{"compound": "WN", "system": "(10-10)-oriented film, thickness ≈ 8 Å, Ta substituted for the outermost W", "method": "PBEsol", "workfunction [eV]": 4.33}
{"compound": "rock-salt LuBi", "space_group": "Fm-3m", "system": "(001) surface, 6.1 Å film", "method": "optB86b-vdW", "workfunction [eV]": 4.19}
{"compound": "RuNiAgAl2", "space_group": "I4mm", "system": "(110)-oriented surface, 4.2 Å thick film", "method": "PBEsol", "workfunction [eV]": 4.73}
{"compound": "BeZrB", "space_group": "P-6m2", "system": "(11-20)-oriented surface, 5.1 Å thick film", "method": "LDA", "workfunction [eV]": 4.09}
{"compound": "Ti3MoN2", "space_group": "Imm2", "system": "(100) surface, 6.3 Å film", "method": "PBEsol", "workfunction [eV]": 3.48}
{"compound": "CeS", "space_group": "Fm-3m", "system": "(110)-oriented surface, 7.9 Å thick film", "method": "r2SCAN+D4", "workfunction [eV]": 2.31, "observed": "CeS (phase not stated): work function 3.95 eV (1700 K, thermionic emission)"}
{"compound": "Ta2NbGe6", "space_group": "C222", "system": "(001) surface, 6.8 Å film", "method": "r2SCAN", "workfunction [eV]": 4.42}
{"compound": "fcc Co", "system": "(110)-oriented surface, 8.7 Å thick film", "method": "PBE", "workfunction [eV]": 4.45, "observed": "Co (fcc, Fm-3m): work function 5 eV"}
{"compound": "PdNiSi2", "space_group": "Pmn21", "system": "(010)-oriented surface, 10.7 Å thick film", "method": "LDA", "workfunction [eV]": 4.95}
{"compound": "AuCuSn2", "space_group": "Pnnm", "system": "(001)-oriented surface, 6.4 Å thick film", "method": "PBEsol", "workfunction [eV]": 4.54}
{"compound": "ReSTe", "space_group": "F-43m", "system": "(001)-oriented surface, 5.0 Å thick film", "method": "PBE", "workfunction [eV]": 4.62}
{"compound": "MoP", "space_group": "P63/mmc", "system": "(10-10)-oriented surface, 8.3 Å thick film", "method": "PBEsol", "workfunction [eV]": 4.82}
{"compound": "WSSe", "system": "neutral antisite S on the W sublattice (S_W) in a sheet, supercell size: 36 atoms", "method": "revPBE", "remark": "doubtful", "workfunction [eV]": 4.93}
{"compound": "Ru2FePb", "space_group": "Fm-3m", "system": "(110)-oriented surface, 4.4 Å thick film", "method": "r2SCAN", "remark": "doubtful", "workfunction [eV]": 4.24}
{"compound": "LuBa2Cu3O6", "space_group": "P4/mmm", "system": "(101)-oriented surface, 7.2 Å thick film", "method": "r2SCAN", "workfunction [eV]": 3.27}
{"compound": "antifluorite Mg2Ge", "space_group": "Fm-3m", "system": "(311) surface, 13.4 Å film", "method": "PBEsol+D3(BJ)", "workfunction [eV]": 3.91}
{"compound": "BaSrBi", "space_group": "Imm2", "system": "(010) surface, 8.0 Å film", "method": "PBEsol", "workfunction [eV]": 2.77}
{"compound": "W2Mo", "space_group": "C2/m", "system": "(110)-oriented surface, 9.0 Å thick film", "method": "PBEsol", "workfunction [eV]": 4.05}
{"compound": "CaN2", "space_group": "I4/mmm", "system": "(100)-oriented surface, 7.1 Å thick film", "method": "LDA", "workfunction [eV]": 2.81}
{"compound": "YVAl6", "space_group": "I4mm", "system": "(100)-oriented surface, 10.0 Å thick film", "method": "PBEsol", "workfunction [eV]": 4.12}
{"compound": "Ni3S2", "space_group": "R32", "system": "(0001)-oriented surface, 9.3 Å thick film", "method": "PBEsol", "workfunction [eV]": 5.33}
{"compound": "Zn2PBr", "space_group": "R3m", "system": "2D slab, number of layers: 4", "method": "revPBE+D3(BJ)", "remark": "doubtful", "workfunction [eV]": 4.09}
{"compound": "Fe3Co2Ni", "space_group": "Cmmm", "system": "(010)-oriented surface, 11.7 Å thick film", "method": "PBE", "workfunction [eV]": 4.70}
{"compound": "BaFe2P2", "space_group": "I4/mmm", "system": "(101) surface, 14.5 Å film", "method": "PBEsol", "remark": "doubtful", "workfunction [eV]": 4.23}
{"compound": "Ti6C5N", "space_group": "C2/m", "system": "(010)-oriented surface, 4.5 Å thick film", "method": "LDA", "workfunction [eV]": 4.34}
{"compound": "TiNiSi4", "space_group": "R-3m", "system": "(11-20) surface, 7.3 Å film", "method": "PBE", "workfunction [eV]": 4.54}
{"compound": "ZrTa2C3", "space_group": "P-3m1", "system": "(10-10)-oriented surface, 8.3 Å thick film", "method": "SCAN", "workfunction [eV]": 4.53}
{"compound": "Co2GeSi", "space_group": "P21", "system": "(001) surface, 13.5 Å film", "method": "r2SCAN", "workfunction [eV]": 4.56}
{"compound": "SnWS4", "system": "sheet", "method": "rev-vdW-DF2", "workfunction [eV]": 6.11}
{"compound": "Ru3Ag", "space_group": "P4/mmm", "system": "(110)-oriented surface, 7.6 Å thick film", "method": "PBEsol", "workfunction [eV]": 4.83}
{"compound": "2H-TaS2", "system": "2D slab, number of layers: 2", "method": "r2SCAN", "workfunction [eV]": 6.08, "observed": "TaS2 (P63/mmc): work function 5.6 eV"}
{"compound": "fcc Sn", "system": "(110)-oriented surface, 8.5 Å thick film", "method": "LDA", "workfunction [eV]": 4.13, "observed": "Sn (I41/amd): work function 4.4 eV (W0 in W = W0 + alpha T, extrapolated to 0 K, thermionic emission)"}